Simulation summary

Task: estimate the rMS-RPBEl result for Co2 Ge1 Sn1 Zn2 (Cm) (2:2 superlattice).
Answer: density of states within about 0.4 eV of the Fermi level 0.578 states/eV per atom

Q: What does SevenNet-l3i5 (machine-learned potential) give for wurtzite gallium arsenide?
A: The volume is 23.8 Å³/atom.
Experiment gives GaAs (F-43m) a volume of 22.59 Å³/atom (diffraction).

Task: estimate the r²SCAN result for Ag1 Au1 Ba2 F2 O4 Sr2 (C2/m) (4:4 superlattice).
Answer: hole mass (harmonic mean over directions) 9.017 m_e

Q: What does GGA-PBEsol give for Ga1 In3 S2 Se1 Te1 (Pm) (3:3 superlattice)?
A: The formation energy is -0.42 eV/atom.

Q: What does HSE give for B1 Pd1 (Pnma)?
A: The density of states within about 0.4 eV of the Fermi level is 0.302 states/eV per atom.

Task: estimate the r2SCAN+rVV10 result for rock-salt TaC (Fm-3m).
Answer: density of states within about 0.4 eV of the Fermi level 0.299 states/eV per atom

Q: What does GGA-PBEsol give for B3 Cr1 Nb1 (Amm2) (1:1 superlattice)?
A: The formation energy is -0.60 eV/atom.

Q: What does rev-vdW-DF2 give for ordered Cd0.5Hg0.5O (Pmma) (1:1 superlattice)?
A: The density of states within about 0.4 eV of the Fermi level is 0.191 states/eV per atom.

Q: What does sX-LDA give for InBiV2O8 (I-4) (1 + 1 superlattice)?
A: The onset of strong absorption (10 per μm) is 3.488 eV, the reflectance at 589 nm is 18.54 %, the refractive index at 589 nm is 2.512, the extinction coefficient at 589 nm is 0.000, the refractive index at 193 nm is 2.522 and the extinction coefficient at 193 nm is 1.076.

Task: estimate the r²SCAN result for S1 Sc2 Zn1 (Cmcm).
Answer: formation energy -1.25 eV/atom

Q: What does PET-MAD-S 1.6 (machine-learned potential) give for Re1 S1 Se1 (F-43m)?
A: The Poisson's ratio (Hill average) is 0.267, the longitudinal speed of sound in a polycrystal is 4.369 km/s, the transverse speed of sound in a polycrystal is 2.462 km/s and the elastic Debye temperature is 306.0 K.

Task: estimate the GGA-PBEsol result for Li2 Rb1 Se1 Te1 Tl1 (Pm) (4:4 superlattice).
Answer: density 5.186 g/cm³, mean distance to the nearest neighbour 2.869 Å, lattice constant a 7.655 Å, lattice constant b 4.614 Å, lattice constant c 18.50 Å and β of the conventional cell 90.42 °

Task: estimate the SevenNet-l3i5 (machine-learned potential) result for Ba4AgAuO4F2 (C2/m).
Answer: formation energy -2.32 eV/atom

Task: estimate the PBEsol+DMFT result for Ag1 Co4 Cu1 (P4/nmm) (2:2 superlattice).
Answer: largest lasting moment of a d shell in the paramagnet 1.030 μB, largest instantaneous moment of a d shell 1.673 μB and mass enhancement of the quasiparticles 2.874

Q: What does r²SCAN give for Hf1 N1 Ti2 (Cmc21)?
A: The volume is 14.9 Å³/atom.

Q: What does r2SCAN+rVV10 give for Co3 Rh3 V2 (R-3m) (1:1 superlattice)?
A: The density of states within about 0.4 eV of the Fermi level is 0.797 states/eV per atom.